DFT results

PET-MAD-S 1.6 (machine-learned potential) predicts that In3Al2PAs4 [R3m] has a Voigt–Reuss–Hill shear modulus of 31.20 GPa, a polycrystalline Young's modulus (Hill) of 80.30 GPa, a C11 of 109.9 GPa, a C12 of 42.19 GPa, a C13 of 34.48 GPa and a C33 of 123.2 GPa.
r²SCAN gives α-tungstia [P4/ncc, tetragonal] (under biaxial strain of -1% in the (001) plane) a mean atomic volume of 13 A^3/atom. When unstrained WO3 (P4/ncc) is measured, the volume is 13.74 Å³/atom (diffraction).
PET-OMat-S (machine-learned potential) gives Ru1 Ti5 [Cmmm, orthorhombic] a ΔE_f of -0.2 eV atom⁻¹.
optB88-vdW predicts that C1 Ge2 Pb1 Si2 [Imm2, orthorhombic] has a DOS within ~0.2 eV of E_F of 0.365 states/eV per atom.
HSE06 predicts that Al1 H5 K2 [P4/mmm, tetragonal] has a theoretical lowest direct bandgap of 3.705 eV.
HSE06 gives TaIr [Pnma] (remark: doubtful: it includes the strain energy of another functional's geometry) a ΔE_f of -0.7 eV atom⁻¹.
LDA predicts that CuAg [I41/amd] has a mean atomic volume of 14 A^3/atom.
r²SCAN gives InGaAl2Sb4 [Cm] a mean Sb–neighbor distance (4 nearest neighbors) of 2.711 angstrom.
HSE06 predicts that monoclinic Nb6C5 [C2/m] has a ΔE_f of -0.8 eV atom⁻¹.
TASK predicts that Hg2 Mg1 Te4 Zn1 [R3m, rhombohedral] has an electron effective mass m* of 0.07 m_e.
PBEsol predicts that As1 Bi1 P1 Sb1 Ti4 [P2/m, monoclinic] (remark: without LO-TO splitting) has an ω_max(Γ) of 449 cm-1.
HSE06 gives Al1 Ga1 Mg1 S2 Se1 Te1 [P1, triclinic] a theoretical bandgap energy of 3.0 eV.
PBEsol gives Mg6AgZn [I4/mmm] (remark: without LO-TO splitting) an ω_max(Γ) of 243 cm-1.
r2SCAN+SOC gives Ca3 Cu2 Sr1 [P4mm, tetragonal] a mean atomic volume of 30 A^3/atom.
r2SCANh gives wakefieldite (yttrium vanadate) a theoretical lowest direct bandgap of 4.204 eV. Experiment gives YVO4 (I41/amd) a band gap of 3.78 eV (optical absorption).
LDA gives Cd1 Hg3 S2 Se2 [Cmm2, orthorhombic] (at the lattice parameters of Hg3ZnS2Se2) (remark: without LO-TO splitting) an ω_max(Γ) of 301 cm-1.
r2SCAN+D3(BJ) gives Se4 Sn2 Te2 Zr1 [P3m1, trigonal] (under biaxial strain of -0.75% in the (0001) plane) a DOS within ~0.2 eV of E_F of 0.152 states/eV per atom, a strain energy of 0.961 meV atom⁻¹ and a mean in-plane stress (negative in compression) of -0.802 GPa.
LDA gives Ag1 As1 C1 O1 [P2_1/m, monoclinic] a lowest zone-centre optic mode frequency (negative when imaginary) of -25.60 cm-1.
r²SCAN gives In4P3As [P-43m] (on the lattice of In4P3Sb) a mean NN distance of 2.621 angstrom and a ⟨d_NN⟩ (As site, 4-fold coordination) of 2.667 angstrom.
vdW-DF-cx gives C4 Hf1 Si2 Ta1 [P3m1, trigonal] a mean atomic volume of 13 A^3/atom.
PET-MAD-S 1.6 (machine-learned potential) predicts that Mo6RuAl [Pm-3] (remark: without LO-TO splitting) has an ω_max(Γ) of 326 cm-1.
HSE03 predicts that Ni1 Pd2 Ta1 [P4/mmm, tetragonal] (under biaxial strain of -1.2% in the (001) plane) has a DOS within ~0.2 eV of E_F of 0.689 states/eV per atom, a near-E_F spin polarization of 80.14 %, a highest spin magnetic moment among all atomic sites of 0.446 μB, a strain energy of 4.375 meV atom⁻¹ and a mean in-plane stress (negative in compression) of -4.102 GPa.
HISS predicts that Pb5 Sn1 Te6 [C2/m, monoclinic] (under biaxial strain of +2.25% in the (100) plane) has a theoretical lowest direct bandgap of 0.918 eV, a strain energy of 6.955 meV atom⁻¹ and a mean in-plane stress (negative in compression) of 1.444 GPa.
PBEsol gives Ir2 Nb1 V5 [P-4m2, tetragonal] a DOS within ~0.4 eV of E_F of 0.846 states/eV per atom, a Voigt–Reuss–Hill shear modulus of 123.0 GPa, a polycrystalline Young's modulus (Hill) of 317.4 GPa, a highest phonon frequency at q = 0 for the cell used in the calculation of 353.9 cm-1, a ΔH_mix relative to Nb3Ir (Pm-3n) and V3Ir (Pm-3n) of 37.20 meV atom⁻¹ and a Poisson's ratio (Hill) of 0.291.
SevenNet-l3i5 (machine-learned potential) predicts that nickel monogermanide (NiGe) [P4/nmm, tetragonal] (at the lattice parameters of NiSi) (remark: without LO-TO splitting) has an ω_max(Γ) of 343 cm-1.
PET-OMat-S (machine-learned potential) gives Al1 Cu2 O4 Sc1 [P-3m1, trigonal] a C44 of 19.47 GPa, a Poisson's ratio (Hill) of 0.351, a polycrystalline P-wave velocity of 6.683 km s⁻¹, a polycrystalline shear wave velocity of 3.201 km s⁻¹ and a Debye temperature Θ_D from the average sound velocity of 472.7 K.
GFN1-xTB (tight binding) predicts that Al1 B3 N4 [P-43m, cubic] ([111] axis strained uniaxially by -1.5%) has a strain energy of 2.672 meV atom⁻¹ and a uniaxial stress (tension positive) of -7.954 GPa.
r²SCAN gives cadmium monoxide (CdO) [Fm-3m, cubic] (under biaxial strain of -1.2% in the (001) plane) a lowest zone-centre optic mode frequency (negative when imaginary) of 226.2 cm-1.
HSE06 predicts that Ni2 Pd1 Pt1 [P4/mmm, tetragonal] has a mean atomic volume of 14 A^3/atom.
PBEsol predicts that Cs1 O2 Rb1 [Imm2, orthorhombic] has a static ε_r of 7.
r²SCAN gives F6 Mg1 Zn2 [P-31m, trigonal] (at 16 GPa) a theoretical bandgap energy of 5.7 eV.
rSCAN predicts that Al1 Bi1 Cu2 O6 [R3, rhombohedral] has a net magnetization of 0.2 μB/atom.